Simulation summary

SnSi₂ (Cm) | revPBE (remark: doubtful: it includes the strain energy of another functional's geometry) | formation energy 0.14 eV per atom
rutile (titania), (1 1 0) facet, slab thickness = 13.0 Å | PW91 | electron affinity 5.27 eV [experimental value: TiO2 (rutile, P42/mnm): electron affinity 3.9 eV (approximate)]
Ge₅Si (P3m1), B atom occupying a Si lattice site, 1/4 substitution | DFT (PBEsol) (remark: doubtful: it includes the strain energy of another functional's geometry) | substitution energy 0.96 eV
PbSnSSe(112̄0) (R3m), slab thickness = 4.3 Å | HSE03 | electron affinity 3.24 eV
Sr2ZrTiO6 (I4/m) | DFT (PBE) (remark: doubtful: it includes the strain energy of another functional's geometry) | formation energy -3.20 eV per atom
TaNbC(112̄0) (P3m1), slab thickness = 6.2 Å | r2SCAN meta-GGA | surface energy 3.54 J/m²
lithium gallium oxide (P4₁2₁2) | DFT (PBE) | volume 11.6 Å³ per atom [experimental value: LiGaO2 (Pna21): volume 10.75 Å³/atom (diffraction)]
YSc₂In₂N₅ (R3m) | HSE06 hybrid DFT | calculated widest gap near the Fermi level 1.770 eV | calculated gap between filled and empty levels 1.770 eV
CuPt-ordered GaAlAs2 (R3m) | DFT (PBE) (remark: doubtful: it includes the strain energy of another functional's geometry) | formation energy -0.42 eV per atom
W2MoN3 (Cm), V substituting for Mo, 1 in 6 | r2SCAN meta-GGA | density of states within about 0.4 eV of the Fermi level 0.509 states/eV per atom
W₂Mo(1 1 0) (Cmme), slab thickness = 5.1 Å | PET-MAD-S 1.6 (machine-learned potential) | surface energy 3.49 J/m²
Si₅Ge₃ (P4̄3m) | B3LYP | calculated band gap 1.74 eV